| formula | symmetry | system | theory | remark | result | experiment |
|---|---|---|---|---|---|---|
| MgGaAlSeS2Te | P1 | +0.8% biaxial strain in the (001) plane | PET-OMat-S+D3(BJ) (machine-learned potential) | - | elastic strain energy 0.343 meV/atom; mean in-plane stress (negative in compression) 0.288 GPa | - |
| AuZn | #198 | - | vdW-DF-cx | doubtful: the k-mesh, or the interpolation on it, may be too coarse | density of states within about 0.2 eV of the Fermi energy 0.228 states/eV per atom | - |
| Fe₃MnB₂ | #42 | - | DFT (r2SCAN) | - | mean atomic volume 9 Å³/atom | - |
| Y2SnN2 | I4/mmm | - | DFT-PBEsol | - | density of states within about 0.2 eV of the Fermi energy 0.159 states/eV per atom; isotropic shear modulus μ (Hill approximation) 52.42 GPa; Young's modulus (Voigt–Reuss–Hill average) 134.7 GPa; second-order elastic constant C11 260.1 GPa; second-order elastic constant C12 79.96 GPa; second-order elastic constant C13 43.98 GPa | - |
| ZrSnNi4 | F-43m | at 2.5 GPa | hybrid DFT (HSE06) | without LO-TO splitting | maximum zone-center phonon frequency (no LO-TO splitting) 361 cm^-1 | - |
| Ca2In2S5 | P-3m1 | -1.6% biaxial strain in the (0001) plane | PET-MAD-S 1.6+D3(BJ) (machine-learned potential) | - | lowest q = 0 optical phonon frequency ν_opt (minus sign if imaginary) 24.49 cm^-1 | - |
| MgPb₂Se₃ | #164 | (0001)-plane biaxial strain: +1.2% | B3LYP | - | computed band gap 1.5 eV | - |
| CdScAsSe | #160 | - | DFT-PBEsol | doubtful: it relaxed to a cell whose proportions differ from the given one's by over 8% | mean atomic volume 28 Å³/atom | - |
| CaAu₂Si | #166 | at the lattice parameters of CaCu₂Si | hybrid DFT (HSE06) | - | density of states within about 0.2 eV of the Fermi energy 0.349 states/eV per atom; Fermi velocity averaged over the Fermi surface 9.082 10⁵ m/s | - |
| TiSnPtSe₆ | #156 | - | rVV10 | - | mean atomic volume 24 Å³/atom | - |
| YPt₄In | #216 | - | hybrid DFT (HSE06) | - | Poisson's ratio (Hill) 0.344; polycrystalline longitudinal elastic wave velocity vl 4.169 km s⁻¹; transverse wave speed cT in a polycrystalline solid 2.033 km s⁻¹; θD from elastic constants 259.0 K | - |
| VN | #189 | - | GFN1-xTB (tight binding) | - | mean atomic volume 8 Å³/atom | VN (Fm-3m): volume = 8.82 Å³/atom (293 K, diffraction) |
| Nb₂Pt₃ | #139 | - | PET-OMat-S (machine-learned potential) | - | second-order elastic constant C44 114.0 GPa; Poisson's ratio (Hill) 0.300; polycrystalline longitudinal elastic wave velocity vl 4.715 km s⁻¹; transverse wave speed cT in a polycrystalline solid 2.521 km s⁻¹; θD from elastic constants 330.4 K | - |
| VIr | #141 | - | DFT-PBEsol | - | density of states within about 0.2 eV of the Fermi energy 1.001 states/eV per atom; Fermi velocity averaged over the Fermi surface 3.233 10⁵ m/s; unscreened plasma energy averaged over polarisation directions 5.405 eV; ωp (basal plane) 5.408 eV; ωp ∥ c 5.400 eV; mean ρ0 × λ over crystal directions 7.674 10⁻¹⁶ Ω m² | - |
| AlO | #139 | - | AFQMC | - | E_coh 5.757 eV atom⁻¹ | - |
| Sn₂Si₂Ge | #160 | -2.4% uniaxial deformation along [0001] | optB88-vdW | - | density of states within about 0.2 eV of the Fermi energy 0.040 states/eV per atom; elastic strain energy 5.561 meV/atom; stress along the uniaxial loading direction (positive for tension) -2.722 GPa | - |